compound; symmetry; measured; theory; atomic volume [A^3/atom]
silver tantalate; R-3c, #167; AgTaO3 (R3c): volume = 12.10 Å³/atom (diffraction); DFT (r2SCAN); 12